Within OFR2, CdGeBi2 in I-42d, tetragonal (at the lattice parameters of CdPbBi2) is found to have a calculated VBM–CBM gap of 0.0 eV.
AlLiI4 in I-4, tetragonal was studied in SG4 (remark: doubtful: it relaxed to a cell whose proportions differ from the given one's by over 8%), where its formation energy per atom equals -0.9 eV/atom.
Al2Ga4P3As3 in P-4m2, tetragonal (+4.5% axial strain along [100] at fixed cross-section) was studied in rVV10, where its calculated min. direct gap equals 0.785 eV.
Rb3CuI2 in Immm (+0.5% biaxial strain in the (001) plane) was studied in LDA+U (remark: without LO-TO splitting), where its highest optical phonon frequency at Γ equals 93 cm⁻¹.
Within RPA@r2SCAN, GaNiAu2 in P4/mmm, tetragonal (remark: doubtful: it includes the strain energy of another functional's geometry) is found to have a formation energy per atom of -0.1 eV/atom.
TiNa2O3 in Imm2, orthorhombic was studied in GGA-PBEsol (remark: doubtful), where its reciprocal of the direction-averaged inverse hole effective mass equals 1.731 mₑ.
VNiIrPt in Pmmm was studied in HSE (remark: doubtful), where its formation energy per atom equals -0.5 eV/atom.
Within GGA-PBEsol, V2WMo in Fm-3m is found to have a volume of 14 Å^3/atom.
Within PET-OMat-S (machine-learned potential), ordered Hf0.5Zr0.5RhAs in P-4m2, tetragonal (remark: without LO-TO splitting) is found to have a highest optical phonon frequency at Γ of 226 cm⁻¹.
Within MACE-MPA-0 (machine-learned potential), PtPdFe2Mn2 in P2/m, monoclinic (remark: not the ground state) is found to have a formation energy per atom of 0.0 eV/atom.
Within r²SCAN, RhCs3F6 in R-3, rhombohedral (remark: doubtful) is found to have an average electron effective mass of 2.24 mₑ.
BiKTe2 in R-3m, rhombohedral was studied in GGA-PBEsol, where its volume equals 36 Å^3/atom.
Within SevenNet-0 (machine-learned potential), LaSeF in P6_3mc, hexagonal is found to have an elastic constant C44 of 17.26 GPa and a Hill-averaged Poisson ratio of 0.342.
IrCoTi2La in Cmcm, orthorhombic was studied in BLYP, where its mean density of states in a window of roughly ±0.2 eV centred on EF equals 0.925 states/eV per atom.
Within r²SCAN, Ga4HgAs4Se in R3m, rhombohedral is found to have a volume of 24 Å^3/atom.
AlIn5P6 in P3m1, trigonal was studied in r²SCAN, where its average electron effective mass equals 0.11 mₑ.
ordered Sn0.25Si0.25Ge0.5 in P-4m2, tetragonal was studied in r²SCAN (remark: doubtful: it includes the strain energy of another functional's geometry), where its formation energy per atom equals 0.1 eV/atom.
Ga2Ru2YC in P4/mmm, tetragonal was studied in HSE, where its volume equals 15 Å^3/atom.
GaSc2C in P6_3/mmc, hexagonal was studied in HSEsol, where its calculated VBM–CBM gap equals 0.0 eV.
Within B3LYP, 1T-HfS2 in P-3m1 (at 6 GPa) is found to have a calculated min. direct gap of 2.872 eV.
RbCsI2Se6 in Pm was studied in r²SCAN (remark: doubtful: the gap is so narrow that the bands may be inverted), where its reciprocal of the direction-averaged inverse hole effective mass equals 0.972 mₑ.
Within HSE, CuK2I in Cmcm, orthorhombic is found to have a formation energy per atom of -0.6 eV/atom.
Within r²SCAN, In5Ga2As3Bi4 in R3m, rhombohedral is found to have a density of 6.512 g/cm³, a mean nearest-neighbour (NN) spacing of 2.699 Å, an a-axis length of 4.494 Å, a c-axis length of 77.59 Å and an avg. NN distance at the Bi site (4 neighbors) of 2.833 Å.
RhNi3 in Pm-3m, cubic was studied in r²SCAN, where its volume equals 12 Å^3/atom.
Ti3N2 in R3m was studied in GGA-PBEsol, where its volume equals 11 Å^3/atom.
In3P2As in Imm2, orthorhombic was studied in PET-MAD-S 1.6 (machine-learned potential), where its formation energy per atom equals -0.4 eV/atom.
Within r²SCAN, ThAg2Rb2S4 in C2/m, monoclinic is found to have a formation energy per atom of -1.4 eV/atom.
Within SevenNet-0 (machine-learned potential), BiMn2BaAs in I4mm, tetragonal (remark: not the ground state) is found to have a compression modulus of 43 GPa.
SnMg3S4 in P4/mmm, tetragonal was studied in r2SCAN+SOC, where its mean density of states in a window of roughly ±0.2 eV centred on EF equals 0.018 states/eV per atom.
Within r²SCAN, K2Ca2BiAs in P4mm is found to have a density of 3.308 g/cm³, a mean nearest-neighbour (NN) spacing of 3.178 Å, a mean separation ⟨d⟩ between arsenic and its 5 closest neighbors of 3.083 Å and a mean separation ⟨d⟩ between bismuth and its 5 closest neighbors of 3.237 Å.
Within rev-vdW-DF2, α-YC2 is found to have a volume of 14 Å^3/atom. Experiment gives YC2 (I4/mmm) a volume of 13.95 Å³/atom (diffraction).
Within r²SCAN, ordered Cd0.5Zn0.5O in Pmc2_1, orthorhombic is found to have a volume of 14 Å^3/atom.